Computed values

MgGeSe3 in #148 by DFT-HSE06 -> atomic volume 22.3 Å^3/atom
zirconium tantalum boride (Zr2TaB6) in #191 by SevenNet-0 (machine-learned potential) -> atomic volume 9.9 Å^3/atom
AuAgIn3Sn intermetallic in #25 by DFT-PBEsol (remark: without LO-TO splitting) -> highest Γ-point phonon frequency 150 cm^-1
Ti2WIn in P4/mmm by DFT-r2SCAN (remark: without LO-TO splitting) -> highest Γ-point phonon frequency 291 cm^-1
MgVAsO2F8 in #8 by PET-OMat-S+D3(BJ) (machine-learned potential) -> B0 27 GPa
LiBa2O6I in Fm-3m by DFT-PBEsol -> softest optical mode frequency at q = 0 (negative if unstable) 115.1 cm^-1
B2PN in Amm2 by rVV10 -> highest zone-center phonon frequency of the computed cell 1218 cm^-1
L12 Ni3In, [110] axis strained uniaxially by +2% by DFT-HSE06 -> magnetic moment 0.36 μB/atom
arsenic(III) selenide (As2Se3) in #164, (0001) plane strained biaxially by +2.4% by r2SCAN+D3(BJ) -> strain energy per atom 10.36 meV per atom, direction-averaged in-plane stress σip (positive for tension) 2.867 GPa
strontium metavanadate (SrV2O6) in #12, (010) plane strained biaxially by +2.4% by WC -> theoretical E_gap 2.74 eV
lithium strontium copper fluoride (LiSrCuF6) in #149, [1-100] axis strained uniaxially by +2.25% by mBEEF -> largest atomic spin magnetic moment 1.169 μ_B, strain energy per atom 1.047 meV per atom, applied uniaxial stress (σ > 0 for tension) 1.296 GPa
Ag2HgO4 in I41/a by PET-OMat-S+D3(BJ) (machine-learned potential) -> Voigt–Reuss–Hill shear modulus 30.04 GPa, isotropic Young's modulus in the Voigt–Reuss–Hill (VRH) scheme 81.84 GPa, elastic stiffness c11 146.0 GPa, elastic stiffness c12 78.87 GPa, elastic stiffness c13 70.83 GPa, elastic stiffness c33 158.5 GPa
ordered Al1.5Ga0.5CO in #42, uniaxial [010] strain of +1.6%, laterally clamped by DFT-r2SCAN -> strain energy per atom 2.604 meV per atom, applied uniaxial stress (σ > 0 for tension) 4.476 GPa
magnesium indium fluoride (MgInF6) in #225 by DFT (LDA) -> DOS near EF (about ±0.2 eV) 1.238 states/eV per atom, Voigt–Reuss–Hill shear modulus 21.98 GPa, isotropic Young's modulus in the Voigt–Reuss–Hill (VRH) scheme 60.10 GPa, elastic stiffness c11 180.3 GPa, elastic stiffness c12 22.86 GPa, elastic stiffness c44 5.70 GPa
Ba3Mg3Pd3ZnCd2 in #8 by DFT-PBEsol -> formation enthalpy -0.41 eV per atom
strontium titanium nitride (SrTiN2) in #122 by PBEsol+DMFT -> highest long-lived on-site d-electron moment in the paramagnetic (PM) phase 0.058 μ_B, largest equal-time local magnetic moment of any d shell 1.383 μ_B
cubic Ba2BiTaO6 by DD-r2SCANH -> theoretical smallest valence-to-conduction band gap at the same k-point 4.159 eV; vs experimental value: Ba2BiTaO6 (R-3): band gap 3.2 eV (film, 40 nm, optical absorption)
lead titanium oxide (PbTi4O9) in #5, constrained to the PbGe4O9 lattice by DFT-PBEsol (remark: without LO-TO splitting) -> highest Γ-point phonon frequency 877 cm^-1
WNi3Zn2 intermetallic in #123 by DFT-PBEsol -> atomic volume 12.0 Å^3/atom
calcium cadmium copper arsenide (Ca3Cd2Cu2As4) in #164, (11-20) plane strained biaxially by -2.25% by GAM -> strain energy per atom 7.603 meV per atom, direction-averaged in-plane stress σip (positive for tension) -2.226 GPa
Ca2PdCuP2 in P-6m2 by DFT-HSE06 -> theoretical E_gap 0.00 eV
RuIr3 intermetallic in #47 by PET-OMAD-S (machine-learned potential) (remark: without LO-TO splitting) -> highest Γ-point phonon frequency 209 cm^-1
Ca4GeSe5 in #79 by HSEsol (remark: without LO-TO splitting) -> highest Γ-point phonon frequency 213 cm^-1
Bi3SbS4Br4 in P1 by HSE06+D3(BJ) (remark: without LO-TO splitting) -> highest Γ-point phonon frequency 333 cm^-1